First-principles data

[PW91] Pd2PtCo3O6 (space group C2/m), at 5 GPa: theoretical band gap = 0.0 eV
[revPBE] ordered In0.5Sc0.5N (space group P3m1): V/N = 15 A^3/atom
[MACE-MPA-0 (machine-learned potential)] Be3CoO4 (space group Amm2) (remark: not the ground state; without LO-TO splitting): maximum zone-center phonon frequency (no LO-TO splitting) = 845 cm⁻¹
[HSE06] NiAs-type manganese monoselenide: theoretical smallest direct gap = 2.494 eV, maximum local spin moment = 4.404 Bohr magnetons; vs experiment: MnSe (F-43m): band gap = 3.4 eV (film)
[HSE06@PBE] AgLaO2 (space group P6_3/mmc), at 10 GPa: theoretical band gap = 4.3 eV
[optB88-vdW] C3Ge3Pb2Si4 (space group P3m1): formation energy from the elements = 0.2 eV per atom
[PBEsol] Co2Pt3Ni (space group C2/m): cell length a = 13.71 angstrom, unit cell dimension b = 2.667 angstrom, unit-cell edge length c = 4.496 angstrom, density = 16.16 g/cc, mean NN distance = 2.582 angstrom, β (conventional cell) = 107.8 deg
[PBEsol] C3SiTi4 MAX phase: formation energy from the elements = -0.9 eV per atom
[PBE] ordered Ge1.5Si1.5N4 (space group R3), -0.75% strain applied along the [0001] axis: V/N = 11 A^3/atom
[HSE06@PBE] ordered Sn0.25Si0.75O2 (space group Fmm2), constrained to the GeSi3O8 lattice: theoretical smallest direct gap = 5.232 eV
[PBEsol] Ga2PAs (space group Pmn21), +2% biaxial strain in the (001) plane, other dimensions held (remark: without LO-TO splitting): maximum zone-center phonon frequency (no LO-TO splitting) = 346 cm⁻¹
[PBE] La3LuO6 (space group Pm), +3.6% [001]/[010] shear strain: harmonic average of the effective mass of holes over crystal directions = 2.198 mₑ, E_strain = 2.853 meV/atom, stress in shear = 1.591 GPa
[PBEsol] CoCu9Pt2 (space group P4/mmm): magnetic moment = 0.1 Bohr magnetons per atom
[PBE] CoRu7 (space group Pmmm), (001) biaxial strain, ε = +1.6%: DOS within ~0.2 eV of EF = 1.244 states/eV per atom, spin polarization P close to the Fermi level = -7.64 %, maximum local spin moment = 1.202 Bohr magnetons, E_strain = 12.14 meV/atom, average in-plane stress (σxx + σyy)/2 (tensile > 0) = 9.063 GPa
[HSE06@PBE] antifluorite disodium selenide, (110) biaxial strain, ε = +2%: theoretical band gap = 2.8 eV
[SevenNet-l3i5 (machine-learned potential)] EuN2Si (space group P3m1): lowest Γ-point phonon frequency excluding acoustic modes (imaginary reported as negative) = 109.4 cm⁻¹